## rhombohedral SrPd2Al intermetallic (R-3m, No. 166)
HSE06 hybrid DFT results
calculated VBM–CBM gap: 0.00 eV

## rhombohedral W6Ag intermetallic (R-3, No. 148)
r2SCAN+SOC results
calculated VBM–CBM gap: 0.00 eV

## rhombohedral Ca3La2 intermetallic (R-3m, No. 166), (11-20) slab, slab thickness = 5.6 Å
HSE06 hybrid DFT results
calculated VBM–CBM gap: 0.00 eV

## cubic TiTaMoRh intermetallic (F-43m, No. 216)
HSEsol+SOC results
calculated VBM–CBM gap: 0.00 eV

## PbSnTe2 (P21/m)
HSE06 hybrid DFT results
calculated VBM–CBM gap: 0.62 eV

## Sr2GeO4 (Fddd)
HSE06 hybrid DFT results
calculated VBM–CBM gap: 5.24 eV

## In6GaB3P4As6 (C2)
HSE06 hybrid DFT results
calculated VBM–CBM gap: 0.67 eV

## hexagonal Ni3Co intermetallic (P63/mmc, No. 194)
r2SCAN meta-GGA results
calculated VBM–CBM gap: 0.00 eV

## tetragonal Hf3Zr2CN4 (I4/mmm, No. 139), (1 1 0) slab, slab thickness = 9.1 Å
HSE12s results
calculated VBM–CBM gap: 0.00 eV

## tetragonal GeSc2Te4 (I-4m2, No. 119)
HSE06 hybrid DFT results
calculated VBM–CBM gap: 0.81 eV

## rhombohedral BeCd4SSe4 (R3m, No. 160)
DFT (PBEsol) results
calculated VBM–CBM gap: 0.76 eV

## orthorhombic gallium tantalum oxide GaTaO4 (Pna21, No. 33), (0 1 0) slab, slab thickness = 4.6 Å
HSE06 hybrid DFT results
calculated VBM–CBM gap: 5.06 eV
experiment: bulk GaTaO4 (P2/c): band gap = 4.61 eV (powder, diffuse reflectance)